First-principles data

| Crystal | Symmetry | System | Theory | Remark | Result | experiment |
|---|---|---|---|---|---|---|
| Pb5CdSe3Te3 | P1 | Se(Te)[0] (next to 1 Cd and 5 Pb), supercell of 24 atoms | HSE06 | - | computed largest energy gap near the Fermi level 1.057 eV; computed highest occupied to lowest unoccupied eigenvalue gap 1.057 eV | - |
| In4GaAl2N7 | Cm | - | HSE06 | - | computed largest energy gap near the Fermi level 1.658 eV; computed highest occupied to lowest unoccupied eigenvalue gap 1.658 eV | - |
| Sr3Sb2S4Te2 | R-3m | neutral S vacancy (next to 3 Sb and 3 Sr), 33-atom cell | LDA | - | computed largest energy gap near the Fermi level 0.405 eV; computed highest occupied to lowest unoccupied eigenvalue gap 0.405 eV | - |
| La2Y2Sc2O9 | Cm | - | MVS | - | computed largest energy gap near the Fermi level 4.392 eV; computed highest occupied to lowest unoccupied eigenvalue gap 4.392 eV | - |
| KIn5S8 | C2/m | In(i)[0], supercell of 28 atoms | AM05 | - | computed largest energy gap near the Fermi level 1.025 eV; computed highest occupied to lowest unoccupied eigenvalue gap 0.000 eV | - |
| Ta2PTe7I2 | P1 | small pair separation | HSE06+D3(BJ) | - | computed largest energy gap near the Fermi level 0.619 eV; computed highest occupied to lowest unoccupied eigenvalue gap 0.619 eV | - |
| stannite Cu2CdSnS4 | I-42m | - | LDA | - | computed largest energy gap near the Fermi level 0.406 eV; computed highest occupied to lowest unoccupied eigenvalue gap 0.023 eV | band gap 1.39 eV (tetragonal) |
| ordered In0.2Al0.8P | Cm | - | HSE06 | - | computed largest energy gap near the Fermi level 2.253 eV; computed highest occupied to lowest unoccupied eigenvalue gap 2.253 eV | - |
| Cs2PdTe2 | Pbam | V(Te)[0], supercell of 30 atoms | HSE06 | - | computed largest energy gap near the Fermi level 0.644 eV; computed highest occupied to lowest unoccupied eigenvalue gap 0.644 eV | - |
| MgCd4Hg3S8 | P3m1 | Zn(Hg) (site 3 of 3), 1 out of 9 | AM05 | - | computed largest energy gap near the Fermi level 0.736 eV; computed highest occupied to lowest unoccupied eigenvalue gap 0.736 eV | - |
| K2P2O5F2 | C2/c | V(K)[0], supercell of 44 atoms | HSE06 | - | computed largest energy gap near the Fermi level 6.788 eV; computed highest occupied to lowest unoccupied eigenvalue gap 0.034 eV; total spin moment per cell 1 Bohr magnetons; maximum atom-resolved spin moment 0.169 Bohr magnetons | - |
| Li3IrO4 | P-1 | V(O)[0] (next to 2 Ir and 4 Li), supercell of 32 atoms | HSE06 | doubtful | computed largest energy gap near the Fermi level 1.294 eV | - |
| AgCrP2S6 | P2/c | - | HISS | not the ground state | computed largest energy gap near the Fermi level 2.556 eV; computed highest occupied to lowest unoccupied eigenvalue gap 2.556 eV; maximum atom-resolved spin moment 3.016 Bohr magnetons | optical gap 1.32 eV (300 K, absorption onset from transmission and reflection) |
| TlSe-type InGaTe2 | I4/mcm | Si substituting for Ga, 1 in 8 | HSE06 | - | computed largest energy gap near the Fermi level 0.221 eV; computed highest occupied to lowest unoccupied eigenvalue gap 0.000 eV | - |
| YScAlInN4 | P2/m | Sc(Al)[0], supercell of 32 atoms | WC | - | computed largest energy gap near the Fermi level 1.094 eV; computed highest occupied to lowest unoccupied eigenvalue gap 1.094 eV | - |
| GdSF | P4/nmm | Bi substituting for S, 1 in 8 | HSE06 | - | computed largest energy gap near the Fermi level 0.454 eV; computed highest occupied to lowest unoccupied eigenvalue gap 0.340 eV; total spin moment per cell 57 Bohr magnetons; maximum atom-resolved spin moment 6.948 Bohr magnetons | undoped GdSF (P4/nmm): band gap 2.53 eV (optical absorption edge) |
| HfGe3O8 | P2/m | V(O)[0] (site 4 of 4), supercell of 48 atoms | r2SCAN | - | computed largest energy gap near the Fermi level 1.896 eV; computed highest occupied to lowest unoccupied eigenvalue gap 1.896 eV | - |
| Ga8Te3Se4S | P1 | Bi(Se) (site 3 of 4), 1 out of 8 | M06-SX | - | computed largest energy gap near the Fermi level 0.450 eV; computed highest occupied to lowest unoccupied eigenvalue gap 0.000 eV | - |
| Si7C | I-42m | - | HSE06 | - | computed largest energy gap near the Fermi level 0.983 eV; computed highest occupied to lowest unoccupied eigenvalue gap 0.983 eV | - |
| CrN | I4/mmm | - | r2SCAN | - | computed largest energy gap near the Fermi level 0.216 eV; computed highest occupied to lowest unoccupied eigenvalue gap 0.216 eV | - |
| ScInN2 | P3m1 | Pb substituting for Sc (site 1 of 3), 1 in 9 | LDA | doubtful: the moment doesn't fit the electron count, so bands are partly filled on this k-mesh | computed largest energy gap near the Fermi level 0.676 eV; computed highest occupied to lowest unoccupied eigenvalue gap 0.000 eV | - |
| LT-TiPtGe | - | Li(Ti), 1 out of 8 | HSE06 | - | computed largest energy gap near the Fermi level 1.147 eV; computed highest occupied to lowest unoccupied eigenvalue gap 0.000 eV | - |
| KBaVF6 | P3m1 | Cu(i)[0], supercell of 27 atoms | HSE06 | doubtful | computed largest energy gap near the Fermi level 1.283 eV | - |
| ordered GaAs0.8Sb0.2 | I-4 | - | GW (G0W0 from r2SCAN) | - | computed largest energy gap near the Fermi level 1.225 eV; computed highest occupied to lowest unoccupied eigenvalue gap 1.225 eV | - |
| ScInGaN3 | C2 | neutral Ga-on-In antisite (site 1 of 2), 48-atom cell | HSE06 | - | computed largest energy gap near the Fermi level 3.095 eV; computed highest occupied to lowest unoccupied eigenvalue gap 3.095 eV | - |
| La2YScO6 | R3 | Ti(La) (site 2 of 2), 1 out of 6 | HSE12 | doubtful | computed largest energy gap near the Fermi level 3.608 eV | - |
| ScIn3S6 | P21/m | - | HSE06 | - | computed largest energy gap near the Fermi level 2.161 eV; computed highest occupied to lowest unoccupied eigenvalue gap 2.161 eV | - |
| Li2AgTlCl6 | R3 | - | DD-PBE0 | doubtful | computed largest energy gap near the Fermi level 3.452 eV | - |
| MgGe2O5 | C2/c | - | HSE06 | - | computed largest energy gap near the Fermi level 4.415 eV; computed highest occupied to lowest unoccupied eigenvalue gap 4.415 eV | - |
| Sc2In3GaN6 | C2/m | In(Sc)[0], supercell of 36 atoms | r2SCAN+rVV10 | doubtful: the cells may differ in a second way, such as a distortion that only some of them made, so their differences needn't come from the stated change | computed largest energy gap near the Fermi level 1.014 eV; computed highest occupied to lowest unoccupied eigenvalue gap 1.014 eV | - |
| Pb4SnSe2Te3 | Imm2 | V(Te)[0] (site 3 of 3), supercell of 30 atoms | HSE06 | - | computed largest energy gap near the Fermi level 0.463 eV; computed highest occupied to lowest unoccupied eigenvalue gap 0.463 eV | - |
| InGaAl2O6 | R3m | Pb(In), 1 out of 4 | PBEsol | - | computed largest energy gap near the Fermi level 1.384 eV; computed highest occupied to lowest unoccupied eigenvalue gap 0.000 eV | - |